First-principles data

lithium lutetium fluoride (space group I4₁/a); HSE06+D3; elastic constant C33 183 GPa; elastic constant C44 43.6 GPa; elastic constant C66 24.8 GPa
ZrB12 (space group Fm-3m); r2SCAN+rVV10; elastic constant C33 452 GPa; elastic constant C44 269 GPa; elastic constant C66 269 GPa; vs experiment: C44 = 265 GPa (low-temperature measurement)
rock salt lithium bromide; revPBE+D3; elastic constant C33 64.4 GPa; elastic constant C44 23.5 GPa; elastic constant C66 23.5 GPa; vs experiment: C44 = 19.1 GPa (single crystal, 298 K)
Fe₄O₅ (space group Cmcm); r2SCANh; elastic constant C33 295 GPa; elastic constant C44 87.7 GPa; elastic constant C66 94.1 GPa
ErPdBi (space group F4̄3m); r2SCAN+D3; elastic constant C33 150 GPa; elastic constant C44 47.7 GPa; elastic constant C66 47.7 GPa
rutile titanium dioxide (space group P4₂/mnm); vdW-DF3-opt2; elastic constant C33 488 GPa; elastic constant C44 120 GPa; elastic constant C66 226 GPa; vs experiment: C33 = 484 GPa (rutile, single crystal, 298 K, adiabatic), C44 = 124.43 GPa (rutile, single crystal, 298 K), C66 = 193 GPa (rutile, single crystal)
cubic diamond (carbon); DFT-PBEsol; elastic constant C33 1071 GPa; elastic constant C44 574 GPa; elastic constant C66 574 GPa; vs experiment: C44 = 566 GPa (diamond, single crystal, 298 K)
cubic SrTiO3 (space group Pm-3m); r2SCAN+D3; elastic constant C33 364 GPa; elastic constant C44 124 GPa; elastic constant C66 124 GPa; vs experiment: C44 = 125 GPa (cubic perovskite, resonant ultrasound spectroscopy)
α-calcium; MS2; elastic constant C33 23.7 GPa; elastic constant C44 19.0 GPa; elastic constant C66 19.0 GPa; vs experiment: C44 = 14 GPa (single crystal)
alunite (KAl₃(SO₄)₂(OH)₆); PBE+D3; elastic constant C33 72.2 GPa; elastic constant C44 45.3 GPa; elastic constant C66 68.5 GPa
CaB₃O₃(OH)₅·4H₂O (space group P2₁/c); optB86b-vdW (remark: it relaxed far from the starting structure); elastic constant C33 54.1 GPa; elastic constant C44 26.6 GPa; elastic constant C66 16.1 GPa
C14 TiCr₂ (space group P6₃/mmc); r2SCAN+D4; elastic constant C33 312 GPa; elastic constant C44 58.7 GPa; elastic constant C66 93.3 GPa
Cr3C2 (space group Pnma); revPBE; elastic constant C33 476 GPa; elastic constant C44 228 GPa; elastic constant C66 233 GPa
beta-FeB (space group Pnma); DFT-HSE06; elastic constant C33 313 GPa; elastic constant C44 133 GPa; elastic constant C66 142 GPa
hcp Zn (space group P63/mmc); RPBE; elastic constant C33 47.1 GPa; elastic constant C44 28.1 GPa; elastic constant C66 56.8 GPa; vs experiment: C33 = 61 GPa (single crystal, 298 K, adiabatic), C44 = 38.3 GPa (hcp), C66 = 67 GPa (hcp, single crystal, from (c11-c12)/2)
SrGeO3 (space group Pm-3m); r2SCANh; elastic constant C33 346 GPa; elastic constant C44 169 GPa; elastic constant C66 169 GPa
vanadium (space group Im3̄m); LAK; elastic constant C33 215 GPa; elastic constant C44 61.7 GPa; elastic constant C66 61.7 GPa; vs experiment: C44 = 42.6 GPa (single crystal)
cubic Laves phase lanthanum dialuminide; DFT (LDA); elastic constant C33 150 GPa; elastic constant C44 41.9 GPa; elastic constant C66 41.9 GPa
chalcopyrite copper gallium diselenide; vdW-DF-cx; elastic constant C33 90.6 GPa; elastic constant C44 38.8 GPa; elastic constant C66 39.4 GPa
o-Fe₇C₃ (space group Pnma); BLYP; elastic constant C33 349 GPa; elastic constant C44 91.2 GPa; elastic constant C66 29.4 GPa
rock salt tin telluride; AM05; elastic constant C33 132 GPa; elastic constant C44 17.2 GPa; elastic constant C66 17.2 GPa; vs experiment: C44 = 9.7 GPa (rock salt, 293 K)
lead chromate (space group P2₁/c); PBE0; elastic constant C33 36.9 GPa; elastic constant C44 24.2 GPa; elastic constant C66 16.1 GPa
galena (lead sulfide) (space group Fm3̄m); OFR2; elastic constant C33 150 GPa; elastic constant C44 19.7 GPa; elastic constant C66 19.7 GPa; vs experiment: C44 = 25 GPa (single crystal)
rock salt zirconium carbide; LAK; elastic constant C33 460 GPa; elastic constant C44 165 GPa; elastic constant C66 165 GPa; vs experiment: C44 = 159.3 GPa (cubic, single crystal, 298 K)
B1 magnesium oxide; rVV10; elastic constant C33 275 GPa; elastic constant C44 144 GPa; elastic constant C66 144 GPa; vs experiment: C44 = 156.1 GPa (single crystal, 298 K, adiabatic)
CaSnSiO5 (space group C2/c); BLYP; elastic constant C33 182 GPa; elastic constant C44 38.8 GPa; elastic constant C66 40.6 GPa
hcp holmium; optB86b-vdW; elastic constant C33 91.5 GPa; elastic constant C44 27.2 GPa; elastic constant C66 27.2 GPa; vs experiment: C33 = 81.1 GPa (hcp, 300 K), C44 = 26.1 GPa (hcp, 300 K)
cubic perovskite rubidium calcium fluoride; revTPSS; elastic constant C33 106 GPa; elastic constant C44 19.8 GPa; elastic constant C66 19.8 GPa
chalcopyrite cadmium germanium arsenide; MS2; elastic constant C33 81.8 GPa; elastic constant C44 41.7 GPa; elastic constant C66 40.3 GPa; vs experiment: C33 = 83.4 GPa (tetragonal, single crystal, 298 K), C44 = 43.2 GPa (single crystal), C66 = 40.8 GPa (tetragonal, single crystal, 298 K)
Na (space group Im-3m); DFT-PBEsol; elastic constant C33 9.0 GPa; elastic constant C44 6.4 GPa; elastic constant C66 6.4 GPa; vs experiment: C44 = 4.19 GPa (single crystal, 299 K, adiabatic)
rock salt potassium chloride; DFT-PBEsol; elastic constant C33 43.3 GPa; elastic constant C44 6.5 GPa; elastic constant C66 6.5 GPa; vs experiment: C44 = 6.3 GPa (300 K)
BaMnF4 (space group Cmc21); rev-vdW-DF2; elastic constant C33 63.3 GPa; elastic constant C44 18.7 GPa; elastic constant C66 22.3 GPa